{"formula": "Al5 As2 N3", "sg": "No. 8", "xc": "DFT (r2SCAN)", "cell volume per atom [Å³ per atom]": 14.4}
{"formula": "Sc3TiN2", "sg": "P63/mmc", "case": "at 6 GPa", "xc": "DFT (PBEsol)", "cell volume per atom [Å³ per atom]": 13.8}
{"formula": "ordered Al0.5Ga0.5B2", "sg": "No. 42", "xc": "DFT (PBEsol)", "cell volume per atom [Å³ per atom]": 9.0}
{"formula": "Ag2 Eu1 Si2", "sg": "No. 139", "case": "+1.6% biaxial strain in the (110) plane", "xc": "PET-OMat-S (machine-learned potential)", "cell volume per atom [Å³ per atom]": 20.1, "expt.": "unstrained Ag2 Eu1 Si2 (I4/mmm): volume = 19.48 Å³/atom (diffraction)"}
{"formula": "C4H24F12N12Zr2", "sg": "No. 2", "xc": "r2SCAN+SOC", "remark": "doubtful: the cell may not be fully relaxed", "cell volume per atom [Å³ per atom]": 10.4}
{"formula": "post-aragonite CaCO3", "case": "at 6 GPa", "xc": "DFT (PBEsol)", "cell volume per atom [Å³ per atom]": 9.7, "expt.": "CaCO3 (R-3c) at ambient pressure: volume = 12.20 Å³/atom (diffraction)"}
{"formula": "Ge3 Ni1 Pt2 Zr3", "sg": "No. 156", "case": "-1% biaxial strain in the (11-20) plane", "xc": "DFT (PBEsol)", "cell volume per atom [Å³ per atom]": 18.1}
{"formula": "Bi1 Li2 Se6 Ta1", "sg": "No. 148", "xc": "PET-OMat-S (machine-learned potential)", "cell volume per atom [Å³ per atom]": 24.0}
{"formula": "Bi2 O10 Te3", "sg": "No. 15", "case": "-2.25% biaxial strain in the (001) plane", "xc": "DFT (r2SCAN)", "cell volume per atom [Å³ per atom]": 15.7}
{"formula": "Ba1 Ni1 O6 Sb1 Sr1", "sg": "No. 216", "case": "+2% biaxial strain in the (001) plane", "xc": "DFT (r2SCAN)", "cell volume per atom [Å³ per atom]": 12.8}
{"formula": "In2 Te3", "sg": "No. 36", "xc": "BEEF-vdW", "cell volume per atom [Å³ per atom]": 37.1, "expt.": "In2 Te3 (F-43m): volume = 35.18 Å³/atom (diffraction)"}
{"formula": "Cu4 Rh3 Ta3", "sg": "No. 156", "xc": "MACE-MPA-0 (machine-learned potential)", "cell volume per atom [Å³ per atom]": 14.7}